Formula  Symmetry  Case  Method  Volume [Å³/atom]  measured
tetragonal Ga2S2Se  I4_1md, No. 109  -  LDA  23.7  -
orthorhombic Sc2InN3  Immm, No. 71  under an applied pressure of 10 GPa  HSE06  11.3  -
monoclinic PtBr3I  C2/m, No. 12  -  rVV10  28.7  -
cubic Pt3Mg  Pm-3m, No. 221  -  LDA  14.6  Pt3Mg (P4/mmm): volume = 14.00 Å³/atom (diffraction)
wurtzite-derived Mg2PN3  -  under uniaxial strain of -0.5% in the [001] direction  GGA-PBEsol  10.8  unstrained Mg2PN3 (Cmc21): volume = 10.87 Å³/atom (diffraction)
rhombohedral ordered Ge0.1Sn0.9  R3m, No. 160  -  GFN1-xTB (tight binding)  33.1  -
half-Heusler TiIrSb  -  under uniaxial strain of +1.2% in the [110] direction  AM05  19.0  -
rhombohedral La2Ge2Te  R-3m, No. 166  -  HSE06  27.9  -